Calculated properties

crystal  space group  system  method  remark  result  experimental value
MgZnO2  R-3m  +1.5% biaxial strain in the (11-20) plane  GGA-PBEsol  -  lowest zone-center optical phonon frequency (negative if imaginary) 143.9 cm^-1; average lattice thermal conductivity at 300 K 8.587 W/mK; lattice contribution to the thermal conductivity normal to the c axis at 300 K 9.314 W/mK; isotopically pure lattice thermal conductivity κ_pure at 300 K, averaged over x, y and z 8.759 W/mK  -
Zr2HfC  P63/mmc  -  GGA-PBE  -  DOS near EF (about ±0.2 eV) 0.522 states/eV per atom  -
hexagonal close-packed Ru  -  external pressure of 6 GPa  GFN1-xTB (tight binding)  -  mean atomic volume 13.7 A^3/atom  Ru (P63/mmc) at ambient pressure: volume 13.57 Å³/atom (diffraction)
TiSi3C4  P-4m2  -2% (001) biaxial strain  PET-OMat-S (machine-learned potential)  -  E_strained − E_unstrained 10.21 meV atom⁻¹; average in-plane stress (tensile positive) -7.526 GPa  -
half-Heusler TiCoSb  F-43m  -  LDA  -  electron band mass 2.02 m0  -
HfGeO4  I41md  -  GGA-PBE  -  E_f -2.44 eV per atom  -
ZrTaSi2  P4/mmm  -  MACE-MPA-0 (machine-learned potential)  without LO-TO splitting  maximum zone-center phonon frequency (no LO-TO splitting) 370 cm^-1  -
antifluorite Li2Te  -  uniaxial strain ∥ [111]: +2.4%  GGA-PBEsol  -  mean atomic volume 22.7 A^3/atom  unstrained Li2Te (Fm-3m): volume 22.93 Å³/atom (diffraction)
TiNbCN  P4/mmm  -  GGA-PBEsol  -  mean atomic volume 10.2 A^3/atom  -
rock-salt CaS  Fm-3m  -  r²SCAN+rVV10  -  hole effective mass (harmonic mean over directions) 0.515 m0  -
wurtzite SiC  -  +1.5% (10-10) biaxial strain  PET-OMAD-S (machine-learned potential)  -  E_strained − E_unstrained 7.478 meV atom⁻¹; average in-plane stress (tensile positive) 7.558 GPa  -
ZrScN2  Pmmn  (2+2) SL  PBEsol+SOC  -  DOS near EF (about ±0.4 eV) 0.219 states/eV per atom  -